{"formula": "monoclinic Na₂VF₆ (sodium vanadium fluoride)", "sg": "C2/m, #12", "xc": "BLYP", "largest spin moment on one atom [μB]": 0.781}
{"formula": "orthorhombic Rb₂PbO₃ (rubidium lead oxide)", "sg": "Cmc2₁, #36", "case": "-3% biaxial strain in the (001) plane", "xc": "DFT (PBE)", "longest distance from O to its first shell of neighbours [Å]": 2.226, "strain normal to the (001) plane [%]": 1.232}
{"formula": "Ga2AlP3", "sg": "I-4m2", "xc": "PET-OMAD-S+D3(BJ) (machine-learned potential)", "bulk modulus [GPa]": 85}
{"formula": "rock-salt tin antimonide", "case": "+0.5% uniaxial strain along [001]", "xc": "r2SCAN meta-GGA", "volume [Å³ per atom]": 29.0, "experiment": "unstrained SnSb (Fm-3m): volume = 28.79 Å³/atom (diffraction)"}
{"formula": "tetragonal intermetallic FeCo₇", "sg": "P4/mmm, #123", "xc": "DFT (PBEsol)", "density of states within about 0.2 eV of the Fermi level [states/eV per atom]": 1.109, "spin polarisation near the Fermi level [%]": -64.55, "largest spin moment on one atom [μB]": 2.534}
{"formula": "YSnSbS4", "case": "sheet", "xc": "HSEsol", "remark": "doubtful", "ionization energy [eV]": 6.04}
{"formula": "NiAs-type PtBi", "sg": "P63/mmc", "xc": "revTPSS", "volume [Å³ per atom]": 22.6, "experiment": "volume = 22.13 Å³/atom (diffraction)"}
{"formula": "GeBi₂Te₄", "case": "freestanding sheet", "xc": "DFT (PBE)", "electron affinity [eV]": 4.23}
{"formula": "orthorhombic Al₅NP₃As", "sg": "Imm2, #44", "xc": "r²SCAN+D3(BJ)", "remark": "doubtful", "hole mass (harmonic mean over directions) [m_e]": 0.378}
{"formula": "trigonal ordered AlTe₀.₅Se₀.₅", "sg": "P3m1, #156", "xc": "PBE0@PBE", "theoretical band gap [eV]": 2.31}
{"formula": "C40 chromium disilicide", "sg": "P6₂22, #180", "case": "at 3 GPa", "xc": "r2SCAN meta-GGA", "change in volume [%]": -1.319}
{"formula": "V2W2Se7Te", "sg": "P3m1", "xc": "PBE+D3(BJ)", "magnetic moment [μB per atom]": 0.14}
{"formula": "orthorhombic RuCoNiSi₆ (ruthenium cobalt nickel silicide)", "sg": "Imm2, #44", "xc": "DFT-LDA", "lattice constant a [Å]": 3.772, "lattice constant b [Å]": 5.501, "lattice constant c [Å]": 11.44, "density [g/cm³]": 5.419, "mean distance to the nearest neighbour [Å]": 2.308, "shortest distance from Ni to its first shell of neighbours [Å]": 2.315}
{"formula": "monoclinic NbTa₇C₂N₂", "sg": "Pm, #6", "case": "-1.2% biaxial strain in the (010) plane", "xc": "DFT (PBEsol)", "volume [Å³ per atom]": 13.2}
{"formula": "hexagonal Cu₃S₂Se", "sg": "P6̄m2, #187", "xc": "DFT (PBEsol)", "lattice constant a [Å]": 3.791, "lattice constant c [Å]": 16.55, "density [g/cm³]": 5.381, "mean distance to the nearest neighbour [Å]": 2.237, "shortest distance from S to its first shell of neighbours [Å]": 2.189, "longest distance from S to its first shell of neighbours [Å]": 2.310}
{"formula": "trigonal Cu₂InGaO₄ (copper indium gallium oxide)", "sg": "P3̄m1, #164", "case": "-1% uniaxial strain along [0001]", "xc": "MACE-MPA-0 (machine-learned potential)", "energy relative to the unstrained cell [meV/atom]": 1.120, "uniaxial stress, positive in tension [GPa]": -2.796}
{"formula": "GeSiO4", "sg": "C2", "xc": "DFT-LDA", "hole mass (harmonic mean over directions) [m_e]": 4.517}
{"formula": "monoclinic Sn₃TiS₃Se₅", "sg": "Pm, #6", "xc": "DFT (PBE)", "remark": "doubtful: it includes the strain energy of another functional's geometry", "formation energy [eV per atom]": -0.51}
{"formula": "monoclinic ordered Sn₀.₇₅Ge₀.₂₅Se", "sg": "Cm, #8", "xc": "rev-vdW-DF2", "volume [Å³ per atom]": 27.1}
{"formula": "ZB indium monophosphide", "case": "-1.5% uniaxial strain along [110], other dimensions held", "xc": "Vashishta (force field)", "energy relative to the unstrained cell [meV/atom]": 2.119, "uniaxial stress, positive in tension [GPa]": -1.806}
{"formula": "monoclinic CaLa₂HfO₆ (calcium lanthanum hafnium oxide)", "sg": "P2₁/c, #14", "xc": "DFT-LDA", "electron effective mass [electron masses]": 1.87}
{"formula": "tetragonal GaBAs₂", "sg": "P4̄m2, #115", "xc": "DFT (PBE)", "bulk modulus [GPa]": 87}
{"formula": "KLaZr2O6", "sg": "Pmma", "case": "-0.75% biaxial strain in the (001) plane", "xc": "DFT (PBE)", "lattice constant a [Å]": 5.796, "lattice constant b [Å]": 8.274, "lattice constant c [Å]": 5.869, "density [g/cm³]": 5.385, "mean distance to the nearest neighbour [Å]": 2.184, "shortest distance from O to its first shell of neighbours [Å]": 2.057}
{"formula": "monoclinic CrPtO₂ (chromium platinum oxide)", "sg": "C2/m, #12", "xc": "DFT (PBEsol)", "theoretical band gap [eV]": 0.00}